{"formula": "scandium iridium germanide (Sc₄Ir₇Ge₆)", "sg": "Im3̄m", "xc": "DFT (r2SCAN)", "remark": "without LO-TO splitting", "highest phonon wavenumber at q = 0 (without LO–TO splitting) [cm⁻¹]": 270}
{"formula": "cubic PbHfO3", "sg": "Pm-3m", "xc": "DFT (r2SCAN)", "remark": "has imaginary modes; without LO-TO splitting", "highest phonon wavenumber at q = 0 (without LO–TO splitting) [cm⁻¹]": 568}
{"formula": "CaV(PO4)2", "sg": "C2/m", "xc": "r2SCAN+U", "remark": "without LO-TO splitting", "highest phonon wavenumber at q = 0 (without LO–TO splitting) [cm⁻¹]": 1199}
{"formula": "barium yttrium niobium oxide (Ba₂YNbO₆)", "sg": "Pn3̄", "xc": "DFT (r2SCAN)", "remark": "has imaginary modes; without LO-TO splitting", "highest phonon wavenumber at q = 0 (without LO–TO splitting) [cm⁻¹]": 807, "experiment": "Ba2YNbO6 (Fm-3m): highest zone-centre phonon 806 cm⁻¹ (powder, Raman)"}
{"formula": "RbGaH2AsO4F3", "sg": "C2/c", "xc": "DFT (r2SCAN)", "remark": "without LO-TO splitting", "highest phonon wavenumber at q = 0 (without LO–TO splitting) [cm⁻¹]": 3225}
{"formula": "C₅H₉NO₂PbS", "sg": "P2₁", "xc": "r2SCAN+rVV10", "remark": "without LO-TO splitting", "highest phonon wavenumber at q = 0 (without LO–TO splitting) [cm⁻¹]": 3352}
{"formula": "barium titanium sulfide (Ba₂Ti₃S₈)", "sg": "C2/m", "xc": "r2SCAN+rVV10", "remark": "without LO-TO splitting", "highest phonon wavenumber at q = 0 (without LO–TO splitting) [cm⁻¹]": 365}
{"formula": "C12H10MnN4O10", "sg": "C2/c", "xc": "r2SCAN+rVV10", "remark": "without LO-TO splitting", "highest phonon wavenumber at q = 0 (without LO–TO splitting) [cm⁻¹]": 3194}
{"formula": "strontium manganese rhodium oxide (SrMnRhO₆)", "sg": "P312", "xc": "DFT (r2SCAN)", "remark": "without LO-TO splitting", "highest phonon wavenumber at q = 0 (without LO–TO splitting) [cm⁻¹]": 673}
{"formula": "AlSb", "sg": "P42/mnm", "xc": "r2SCAN+rVV10", "remark": "without LO-TO splitting", "highest phonon wavenumber at q = 0 (without LO–TO splitting) [cm⁻¹]": 334, "experiment": "AlSb (F-43m): highest zone-centre phonon 319 cm⁻¹ (infrared reststrahlen reflectivity)"}
{"formula": "barium thulium indium selenide (Ba₂TmInSe₅)", "sg": "Cmc2₁", "xc": "r2SCAN+rVV10", "remark": "without LO-TO splitting", "highest phonon wavenumber at q = 0 (without LO–TO splitting) [cm⁻¹]": 251}
{"formula": "SrZrV2O8", "sg": "C2/m", "xc": "DFT (r2SCAN)", "remark": "without LO-TO splitting", "highest phonon wavenumber at q = 0 (without LO–TO splitting) [cm⁻¹]": 971}
{"formula": "gallium aluminum vanadium oxide (GaAl₂VO₆)", "sg": "R3", "xc": "r2SCAN+U", "remark": "without LO-TO splitting", "highest phonon wavenumber at q = 0 (without LO–TO splitting) [cm⁻¹]": 725}
{"formula": "GaInAg₂Te₂Se₂", "sg": "C2", "xc": "r2SCAN+rVV10", "remark": "without LO-TO splitting", "highest phonon wavenumber at q = 0 (without LO–TO splitting) [cm⁻¹]": 228}
{"formula": "ScPt2Sn", "sg": "Fm-3m", "xc": "DFT (r2SCAN)", "remark": "has imaginary modes; without LO-TO splitting", "highest phonon wavenumber at q = 0 (without LO–TO splitting) [cm⁻¹]": 209}
{"formula": "IrP₃O₉", "sg": "P1̄", "xc": "DFT (r2SCAN)", "remark": "without LO-TO splitting", "highest phonon wavenumber at q = 0 (without LO–TO splitting) [cm⁻¹]": 1284}
{"formula": "rubidium silver telluride (RbAgTe)", "sg": "P6₃/mmc", "xc": "r2SCAN+rVV10", "remark": "without LO-TO splitting", "highest phonon wavenumber at q = 0 (without LO–TO splitting) [cm⁻¹]": 137}
{"formula": "MnAs₂F₁₂", "sg": "I4̄2d", "xc": "r2SCAN+U", "remark": "without LO-TO splitting", "highest phonon wavenumber at q = 0 (without LO–TO splitting) [cm⁻¹]": 764}
{"formula": "DyVO4", "sg": "I41/a", "xc": "DFT (r2SCAN)", "remark": "without LO-TO splitting", "highest phonon wavenumber at q = 0 (without LO–TO splitting) [cm⁻¹]": 850, "experiment": "highest zone-centre phonon 825 cm⁻¹ (Raman)"}
{"formula": "EuHCl", "sg": "P4/nmm", "xc": "DFT (r2SCAN)", "remark": "without LO-TO splitting", "highest phonon wavenumber at q = 0 (without LO–TO splitting) [cm⁻¹]": 972}
{"formula": "BiMnAs₂O₈", "sg": "I4̄m2", "xc": "r2SCAN+U", "remark": "has imaginary modes; without LO-TO splitting", "highest phonon wavenumber at q = 0 (without LO–TO splitting) [cm⁻¹]": 849}
{"formula": "antiperovskite Mg₃AsN", "xc": "DFT (r2SCAN)", "remark": "without LO-TO splitting", "highest phonon wavenumber at q = 0 (without LO–TO splitting) [cm⁻¹]": 559}
{"formula": "barium yttrium oxide (Ba₂Y₂O₅)", "sg": "P4/mmm", "xc": "DFT (r2SCAN)", "remark": "has imaginary modes; without LO-TO splitting", "highest phonon wavenumber at q = 0 (without LO–TO splitting) [cm⁻¹]": 696}
{"formula": "titanium vanadium oxide (Ti₃V₂O₉)", "sg": "C2/c", "xc": "r2SCAN+U", "remark": "without LO-TO splitting", "highest phonon wavenumber at q = 0 (without LO–TO splitting) [cm⁻¹]": 801}
{"formula": "silver aluminum telluride (AgAlTe₂)", "sg": "I4̄2d", "xc": "r2SCAN+rVV10", "remark": "without LO-TO splitting", "highest phonon wavenumber at q = 0 (without LO–TO splitting) [cm⁻¹]": 318}
{"formula": "sodalite-type Al₆Sr₄O₁₂Se", "xc": "DFT (r2SCAN)", "remark": "without LO-TO splitting", "highest phonon wavenumber at q = 0 (without LO–TO splitting) [cm⁻¹]": 937}
{"formula": "strontium silver oxide (SrAgO₂)", "sg": "C2/m", "xc": "DFT (r2SCAN)", "remark": "without LO-TO splitting", "highest phonon wavenumber at q = 0 (without LO–TO splitting) [cm⁻¹]": 515}
{"formula": "barium gallium molybdenum oxide (Ba₂GaMoO₆)", "sg": "I4/mmm", "xc": "r2SCAN+U", "remark": "without LO-TO splitting", "highest phonon wavenumber at q = 0 (without LO–TO splitting) [cm⁻¹]": 770}
{"formula": "Ca2BiSbO6", "sg": "R3", "xc": "DFT (r2SCAN)", "remark": "without LO-TO splitting", "highest phonon wavenumber at q = 0 (without LO–TO splitting) [cm⁻¹]": 660}
{"formula": "CaSr₃Sb₂S", "sg": "Immm", "xc": "r2SCAN+rVV10", "remark": "without LO-TO splitting", "highest phonon wavenumber at q = 0 (without LO–TO splitting) [cm⁻¹]": 394}
{"formula": "Ba2SnSbS5", "sg": "Cmc21", "xc": "r2SCAN+rVV10", "remark": "has imaginary modes; without LO-TO splitting", "highest phonon wavenumber at q = 0 (without LO–TO splitting) [cm⁻¹]": 330}
{"formula": "CuAg₂PS₄", "sg": "I4̄", "xc": "DFT (r2SCAN)", "remark": "without LO-TO splitting", "highest phonon wavenumber at q = 0 (without LO–TO splitting) [cm⁻¹]": 479}